First-principles data

| Crystal | Symmetry | System | Functional | Remark | Result | observed |
|---|---|---|---|---|---|---|
| Cd4ZnS2Se3 | Imm2 | (100) surface, 4.2 Å film | PBEsol | - | ionization potential 5.8 eV | - |
| BaFe2S3(110) slab | Cmcm | 19.8 Å thick | PBEsol | doubtful | density of electronic states g(E) within roughly 0.2 eV on either side of the Fermi level 0.571 states/eV per atom | - |
| ScInSi2O7 | C2 | Sn substituting for In, 1 in 4 | PBE0 | - | theoretical maximum bandgap in the neighbourhood of the Fermi energy 2.977 eV; theoretical energy of the lowest unoccupied state relative to the highest occupied state 1.942 eV; total spin magnetic moment of the cell 1 Bohr magnetons; highest spin magnetic moment among all atomic sites 0.180 Bohr magnetons | - |
| Y5Pb3 | P63/mcm | neutral vacancy on the Pb sublattice (V_Pb), 32-atom host supercell, Pb-rich regime | PBEsol | - | defect formation enthalpy ΔHf 3.3 eV | - |
| PbSe | - | (110) film, about 15 Å thick, with Cd for the outermost Pb | LAK | - | theoretical VBM–CBM gap 0.4 eV | - |
| LaSbTe | P4/nmm | - | PBEsol | - | volume 30 Å³ per atom | - |
| CuO(101) slab | P42/mmc | 7.6 Å thick | PBEsol | - | work function Φ 5.4 eV | CuO (C2/c): work function = 5.34 eV (photoemission) |
| Tl3NbS2Se2 | Fmm2 | neutral S antisite on the Tl site (S_Tl) (6-fold site), pure-element reservoirs, 32-atom supercell | PET-OMat-S (machine-learned potential) | - | defect formation enthalpy ΔHf 1.2 eV | - |
| kalsilite KAlSiO4 | P31c | substitutional Ge on the Si site (Ge_Si), 1-in-6 replacement | PBEsol+D3(BJ) | - | theoretical maximum bandgap in the neighbourhood of the Fermi energy 4.418 eV; theoretical energy of the lowest unoccupied state relative to the highest occupied state 4.418 eV | - |
| TiNbMn4 | P63mc | - | PET-OMat-S (machine-learned potential) | - | elastic stiffness c44 49.99 GPa; highest Γ-point phonon frequency of the simulation cell 334.8 cm^-1 | - |
| In2GaAs2Sb(11-20) slab | P3m1 | 8.6 Å thick | r2SCAN+D4 | - | ionization potential 5.0 eV | - |
| Sn3PbS4 | Pm-3m | - | HSE06 | doubtful: it includes the strain energy of another functional's geometry | energy of mixing ΔE_mix (reference states: PbS and SnS, both in space group Fm-3m) 2.062 meV atom⁻¹ | - |
| hexagonal close-packed Rh(10-11) slab | - | 8.2 Å thick | RPBE | - | work function Φ 5.0 eV | Rh (fcc, Fm-3m): work function = 4.68 eV (thermal work function) |
| Mg3ZnO4 | Pm-3m | Al substituting for Zn, 1 in 4 | PBEsol | - | theoretical maximum bandgap in the neighbourhood of the Fermi energy 2.024 eV; theoretical energy of the lowest unoccupied state relative to the highest occupied state 0.000 eV | - |
| ordered KCl0.6Br0.4(100) slab | Immm | 4.5 Å thick | PBE | - | ionization potential 5.7 eV | - |
| Au | Fm-3m | neutral Au interstitial, 27-atom cell, from the pure elements | PBEsol | - | defect formation enthalpy ΔHf 6.1 eV | - |
| half-Heusler ZrPtSn | - | - | r²SCAN | - | formation energy -1.2 eV per atom | - |
| IrCoSi2 | P21 | (100) surface, 9.2 Å film | PBE | - | surface formation energy 2.1 J/m2 | - |
| ordered Sn0.25Ge0.75 | P63mc | - | PBE | - | unit cell dimension a 4.230 Å; c-axis length 13.88 Å | - |
| BiSbSe2Te | R-3m | sheet, 1 layer | HSE06@PBE | - | theoretical VBM–CBM gap 1.4 eV | bulk BiSbSe2Te (alloy, R-3m): band gap = 0.26 eV (5 K, onset of infrared transmittance) |
| NbCd3(111) slab | Pm-3m | 7.3 Å thick | PBEsol | - | work function Φ 4.2 eV | - |
| PtTe | P63/mmc | - | r²SCAN | doubtful: it includes the strain energy of another functional's geometry | formation energy -0.2 eV per atom | - |
| Ga2CO | R3m | (11-20) surface, 6.6 Å film | PBEsol | - | surface formation energy 1.3 J/m2 | - |
| RhCoAl2 | P4/mmm | - | MACE-MPA-0 (machine-learned potential) | - | formation energy -0.8 eV per atom | - |
| zinc-blende SiGe | F-43m | - | r²SCAN | - | bulk modulus 85 GPa | - |
| TiPdSi2 | Pmn21 | - | PBEsol | - | volume 14 Å³ per atom | - |
| 3R-MoS2 | R3m | sheet, 1 layer | r²SCAN | - | theoretical min. direct gap 1.901 eV | - |
| Nb2AsP | Pmm2 | (100) surface, 11.8 Å film | PBEsol | - | work function Φ 4.6 eV | - |
| ordered W0.5Mo0.5GeSi | Amm2 | substitutional Hf on the W site (Hf_W), x_Hf = 25% | r²SCAN | - | unit cell dimension a 4.642 Å; b-axis length 4.646 Å; c-axis length 8.076 Å; avg. dopant–NN distance (10 neighbors) 2.725 Å; per-atom volume change ΔV/V0 2.174 % | - |
| ordered In0.6Al0.4P(11-20) slab | R3m | 4.1 Å thick | PBE | - | electron affinity χ 3.6 eV | - |
| ordered In0.75Ga0.25P | R3m | neutral vacancy on the Ga sublattice (V_Ga), pure-element reservoirs, 32-atom supercell | MACE-MPA-0 (machine-learned potential) | - | defect formation enthalpy ΔHf 2.8 eV | - |
| V6GaSi | Pm-3 | substitutional Ge on the Ga site (Ge_Ga), 1-in-4 replacement | SCAN | doubtful | density of electronic states g(E) within roughly 0.4 eV on either side of the Fermi level 1.177 states/eV per atom | - |